Simulation summary

- NpAs2 (P4/nmm, tetragonal): r2SCAN mass density 9.78 g cm⁻³, energy relative to the most stable decomposition products 6 meV/atom, atomisation energy per atom 4.29 eV/atom, total DOS at the Fermi energy 0.39 per eV per atom
- AlB2-type VB2 (P6/mmm): r2SCAN formation energy per atom -0.77 eV/atom [measured: formation enthalpy -203.9 kJ/mol (hexagonal)]
- Ca2HgBr6 (R-3): r2SCAN, averaged at 300 K average hole effective mass 5.02 m_0
- PtLa2CaGe2(10-1) surface (P21/m, monoclinic): r2SCAN work function φ 2.53 eV
- high-k/metal gate stack of TaC over 2.6 nm HfO2 over 0.4 nm SiO2 with 2 N incorporated in the oxygen plane: our DFT code (r2SCAN) threshold gate voltage 0.00467 V, log₁₀ of the leakage current density through the gate stack -4.36 A/cm², effective work function of the gate electrode (Φm,eff) 4.21 eV
- Tb2Mg3Ni2 (Cmmm): r2SCAN (remark: 4f moments left out) magnetic moment 0.00 μB per atom
- Ga2CdS4 (I-42m, tetragonal): r2SCAN+rVV10 calculated energy band gap 2.22 eV [measured: Ga2CdS4 (I-4): band gap 3.44 eV]
- NaLuTe2 (R-3m), gap: HSE06, wavelength: 589, thickness: 500: r2SCAN with independent particles and HSE06's gap, where absorption reaches 1 per μm (remark: by direct transitions alone, 1.30 eV above the indirect gap) photon energy at α = 1 × 10⁴ cm⁻¹ 3.25 eV
- Ru: the Ru(0001) surface with 4 N added, structure 0aeb0f: r2SCAN energy relative to the initial configuration -0.91 eV
- Sn3Ir3La2Ca (Amm2, orthorhombic): PBE magnetic moment 0.00 μB per atom
- OsSi4P4 (P1, triclinic): r2SCAN+rVV10 magnetic moment 0.00 μB per atom
- La3Mg3Ni2Ag (P-62m), (0001) surface, no spin: r2SCAN surface energy σ 0.93 J/m^2
- 20 µm of 3C-AlN, doped to 4e15 cm⁻³: VASP (PBE) voltage at breakdown 4040 V, maximum electric field at breakdown 2.88 MV/cm, tunneling current density at breakdown (log10) -12.8 A/cm², impact ionization (II) threshold for holes 3.97 eV
- Co2Ni3RuP3 (Amm2): r2SCAN formation energy per atom -0.48 eV/atom
- Al2ScYO6 (Pmc21, orthorhombic): r2SCAN mass density 4.83 g cm⁻³, atomisation energy per atom 6.82 eV/atom
- Cu2SrSe2 (Pnma, orthorhombic), interstitial H atom: the study of a defect (r2SCAN, against HSE06's band edges) defect formation energy at mid-gap under the most favorable growth conditions 1.89 eV, defect formation energy of the +1 hydrogen interstitial at the valence band edge with respect to gaseous H2 1.48 eV